| compound | space group | system | method | remark | result | measured |
|---|---|---|---|---|---|---|
| LiHgC12 | P6/mmm | - | r²SCAN | doubtful: it relaxed to a cell whose proportions differ from the given one's by over 8% | V/N 12.0 Å³/atom | - |
| Cs2LiSbI6 | Fm-3m | - | HSE06 | - | calculated Eg^dir 2.742 eV | - |
| Ta5NbN6 | Imm2 | - | PET-OMat-S (machine-learned potential) | - | G_Hill 176.1 GPa; Young's modulus E in the Hill approximation 444.3 GPa | - |
| Er2Mn17Fe4 | I4/mmm | - | PBE | - | formation energy 0.24 eV atom⁻¹ | - |
| ordered InTe0.5Se0.5 | R3m | - | PBE+D4 | doubtful: the gap is so narrow that the bands may be crossed or inverted | calculated band gap 0.04 eV | - |
| zincblende AlAs | - | - | PBEsol | - | calculated band gap 1.34 eV | band gap 2.16 eV (298 K) |
| SnGeSe2 | Cm | - | LDA | - | ρ 6.200 g/cm3; average nearest-neighbor distance ⟨dNN⟩ 2.736 Å; length of lattice vector a 7.024 Å; lattice constant b 4.027 Å; lattice constant c 7.012 Å; β angle of the conventional unit cell 109.4 ° | - |
| NaAgO | I4/mmm | I4/mmm starting geometry | PBEsol | - | static k value 6.7 | - |
| hexagonal LiO | - | biaxially strained by -0.75% in the (0001) plane | GW (G0W0 from PBE) | - | calculated band gap 5.30 eV | unstrained LiO (P63/mmc): optical gap 3.0 eV (powder, 295 K, UV/Vis diffuse reflectance) |
| Sr2TiNbO6 | P4/mmm | -3% biaxial strain in the (001) plane | PBEsol | - | calculated band gap 0.00 eV | - |
| Au5Ag6In3 | P3m1 | biaxially strained by -2.25% in the (0001) plane | PBEsol | - | avg. in-plane stress (+ = tension) -3.963 GPa | - |
| ordered Sc0.6Al0.4N | C2/m | +0.75% [100] uniaxial strain | PET-OMAD-S (machine-learned potential) | - | elastic strain energy 0.742 meV/atom; uniaxial stress (+ tensile, − compressive) 3.153 GPa | - |